We ran DFT-HSE06 on RbAgBr3 in P21/c, #14 and found that its theoretical band gap Eg is 1.17 eV.

We ran DFT-r2SCAN on K2CoFeTe3 in Cm, #8 and found that its maximum local magnetic moment is 3.40 μ_B, its saturation magnetisation μ_0M_s is 0.00 T and its energy of the lowest non-ferromagnetic order relative to the ferromagnetic state is -55 meV per magnetic atom.

We ran DFT-r2SCAN on dicopper sulfide in C2/c, #15 and found that its formation energy per atom is -0.19 eV atom⁻¹. Experiment gives Cu2S (chalcocite, P21/c) a formation enthalpy of -79.5 kJ/mol (298.15 K).

We ran DFT-PBE on Nb3Co2Ni4Ga3 in P-3m1, #164 and found that its V/N is 13.4 Å3/atom.

We ran DFT-r2SCAN on Hf2NiIr5 in P4/mmm, #123 and found that its formation energy per atom is -0.79 eV atom⁻¹.

We ran DFT-r2SCAN on platinum diantimonide in Pnnm, #58 and found that its V/N is 23.8 Å3/atom. Experiment gives PtSb2 (Pa-3) a volume of 22.28 Å³/atom (diffraction).

When Tl2Cd3Te4 in P-4m2, #115 is calculated with r2SCAN+rVV10, the ρ_calc is 6.77 g/cm³, the formation energy ΔEcp relative to the most competing phases is 29 meV/atom and the cohesive energy per atom is 2.50 eV atom⁻¹.

We ran r2SCAN+rVV10 on Ba2AuO2Br in R-3m, #166 and found that its formation energy per atom is -2.21 eV atom⁻¹.

When CeB3C3 in Pm-3n, #223 is calculated with DFT-r2SCAN, the ρ_calc is 5.93 g/cm³, the formation energy ΔEcp relative to the most competing phases is 303 meV/atom and the cohesive energy per atom is 6.60 eV atom⁻¹.

When Sr2FeH6 in Fm-3m, #225 is calculated with DFT-PBE, the ρ_calc is 3.82 g/cm³, the formation energy ΔEcp relative to the most competing phases is -150 meV/atom and the cohesive energy per atom is 2.93 eV atom⁻¹.

When chalcopyrite Ga2AsP is calculated with DFT-HSE06, the theoretical band gap Eg is 2.00 eV. In the lab, Ga2AsP (alloy, F-43m) shows a band gap of 2.0 eV (300 K).

When Na4EuSi2Se6 in C2 is calculated with DFT-PBE, the formation energy per atom is -1.08 eV atom⁻¹.